Task: estimate the PBE+D4 result for Cu2HOI (space group Pnma, #62) (remark: doubtful: it includes the strain energy of another functional's geometry).
Answer: formation enthalpy -0.39 eV/atom

Q: What does vdW-DF-cx give for Cs4ZnHgCl8 (space group Pm, #6)?
A: The conduction-band effective mass is 0.82 mₑ.

Experiment gives MoS2 (R3m) at ambient pressure a volume of 17.61 Å³/atom (diffraction).
Task: estimate the GFN1-xTB (tight binding) result for 3R-MoS2 (at 1 GPa) (remark: doubtful: it relaxed to a cell whose proportions differ from the given one's by over 8%).
Answer: atomic volume 17.5 Å³/atom

Q: What does GGA-PBE give for Ti3Al5 (space group Pmmm, #47) ((001)-plane biaxial strain: -1.5%)?
A: The density of states N(E) averaged over approximately EF ± 0.2 eV is 0.598 states/eV per atom, the strain energy is 5.378 meV/atom and the average in-plane stress (tensile positive) is -3.426 GPa.